Ca3Pb [Pm-3m]
functional: DFT (PBEsol)
ρ$_{calc}$: 4.364 g/cm³
mean distance to the closest neighbouring atom: 3.532 Å
cell length a: 4.995 Å
mean nearest-neighbour (NN) distance of calcium for a coordination number of 12: 3.532 Å
mean nearest-neighbour (NN) distance of lead for a coordination number of 12: 3.532 Å

Mg4H3F5 [Imm2]
functional: DFT (PBEsol)
ρ$_{calc}$: 2.536 g/cm³
mean distance to the closest neighbouring atom: 1.961 Å
cell length a: 6.083 Å
unit cell dimension b: 6.564 Å
unit cell dimension c: 6.402 Å
mean nearest-neighbour (NN) distance of fluorine for a coordination number of 3: 1.993 Å

RhCuAl4 [I422]
functional: DFT (PBEsol)
ρ$_{calc}$: 5.108 g/cm³
mean distance to the closest neighbouring atom: 2.537 Å
cell length a: 5.984 Å
unit cell dimension c: 4.981 Å
mean distance between the rhodium site and the 10 closest atoms: 2.546 Å

BAl2P2As [P3m1]
functional: DFT (PBEsol)
ρ$_{calc}$: 3.062 g/cm³
mean distance to the closest neighbouring atom: 2.184 Å
cell length a: 3.698 Å
unit cell dimension c: 9.234 Å
mean distance between the boron site and the 4 closest atoms: 2.167 Å

trigonal B$_2$AlN$_3$ [P3m1]
functional: DFT (PBEsol)
ρ$_{calc}$: 3.401 g/cm³
mean distance to the closest neighbouring atom: 1.592 Å
cell length a: 2.746 Å
unit cell dimension c: 6.777 Å
mean distance between the boron site and the 4 closest atoms: 1.634 Å

rock-salt HfC [Fm$\bar{3}$m], (110) biaxial strain, ε = -1%
functional: DFT (PBEsol)
ρ$_{calc}$: 13.13 g/cm³
mean distance to the closest neighbouring atom: 2.280 Å
shortest C nearest-neighbour distance: 2.280 Å
longest center-to-vertex distance in the C coordination polyhedron: 2.298 Å
perpendicular strain ε$_⊥$ along the (110) normal: 0.524 %
lab value: unstrained HfC (fcc, Fm-3m): density = 12.67 g/cm³

antiperovskite Ti$_3$InC [Pm$\bar{3}$m]
functional: DFT (PBEsol)
ρ$_{calc}$: 6.065 g/cm³
mean distance to the closest neighbouring atom: 2.273 Å
cell length a: 4.199 Å
mean distance between the indium site and the 12 closest atoms: 2.969 Å
lab value: a = 4.207 Å (perovskite, carbon content approximate)

cubic VW [Pm$\bar{3}$m]
functional: DFT (PBEsol)
ρ$_{calc}$: 13.75 g/cm³
mean distance to the closest neighbouring atom: 2.641 Å
mean nearest-neighbour (NN) distance of vanadium for a coordination number of 8: 2.641 Å
mean nearest-neighbour (NN) distance of tungsten for a coordination number of 8: 2.641 Å

marcasite FeS2 [Pnnm]
functional: DFT (PBEsol)
ρ$_{calc}$: 5.103 g/cm³
mean distance to the closest neighbouring atom: 2.195 Å
cell length a: 4.370 Å
unit cell dimension b: 5.338 Å
unit cell dimension c: 3.347 Å
mean distance between the sulfur site and the 3 closest atoms: 2.206 Å
lab value: density = 4.85 g/cm³ (marcasite), a = 4.445, b = 5.425, c = 3.386 Å (diffraction, on the paper's own axes)

B2 RuSi, +1.5% [110] uniaxial strain
functional: DFT (PBEsol)
ρ$_{calc}$: 8.668 g/cm³
mean distance to the closest neighbouring atom: 2.503 Å
shortest Si nearest-neighbour distance: 2.503 Å
longest center-to-vertex distance in the Si coordination polyhedron: 2.544 Å
average strain perpendicular to the loading direction: -0.520 %
lab value: unstrained RuSi (β, B2, Pm-3m): density = 8.5 g/cm³

orthorhombic MoPt [Pmma]
functional: DFT (PBEsol)
ρ$_{calc}$: 16.24 g/cm³
mean distance to the closest neighbouring atom: 2.718 Å
cell length a: 4.456 Å
unit cell dimension b: 2.718 Å
unit cell dimension c: 4.913 Å
mean distance between the platinum site and the 12 closest atoms: 2.762 Å
lab value: a = 4.475, b = 2.729, c = 4.914 Å (on the paper's own axes); MoPt (phase not stated): density = 15.7 g/cm³ (approximate)

A15 Nb$_3$Pb [Pm$\bar{3}$n]
functional: r2SCAN meta-GGA
ρ$_{calc}$: 10.54 g/cm³
mean distance to the closest neighbouring atom: 2.754 Å
cell length a: 5.350 Å
mean nearest-neighbour (NN) distance of lead for a coordination number of 12: 2.991 Å
lab value: a = 5.333 Å (diffraction)

CaCu5 [P6/mmm]
functional: DFT (PBEsol)
ρ$_{calc}$: 6.842 g/cm³
mean distance to the closest neighbouring atom: 2.539 Å
cell length a: 5.002 Å
unit cell dimension c: 4.007 Å
mean distance between the Cu site and its first-shell neighbors: 2.480 Å
lab value: a = 5.092, c = 4.086 Å (D2d)

cubic CaCl$_2$ [Fm$\bar{3}$m]
functional: DFT (PBEsol)
ρ$_{calc}$: 2.536 g/cm³
mean distance to the closest neighbouring atom: 2.868 Å
cell length a: 6.624 Å
mean distance between the calcium site and the 8 closest atoms: 2.868 Å
lab value: CaCl2 (Pnnm): density = 2.16 g/cm³ (298 K)

thortveitite-type In$_2$Si$_2$O$_7$
functional: DFT (PBEsol)
ρ$_{calc}$: 4.981 g/cm³
mean distance to the closest neighbouring atom: 1.724 Å
cell length a: 6.634 Å
unit cell dimension b: 8.659 Å
unit cell dimension c: 4.731 Å
conventional unit-cell parameter β: 102.6 degrees
lab value: density = 5112 kg/m³, or 5.112 g/cm³, a = 6.626, b = 8.604, c = 4.707 Å (single crystal, 300 K, single-crystal X-ray diffraction, on the paper's own axes)

AlSb, (001) biaxial strain, ε = +1.5%
functional: DFT (PBEsol)
ρ$_{calc}$: 4.177 g/cm³
mean distance to the closest neighbouring atom: 2.679 Å
shortest Al nearest-neighbour distance: 2.679 Å
longest center-to-vertex distance in the Al coordination polyhedron: 2.679 Å
perpendicular strain ε$_⊥$ along the (001) normal: -1.548 %
lab value: unstrained AlSb (zincblende, F-43m): density = 4.279 g/cm³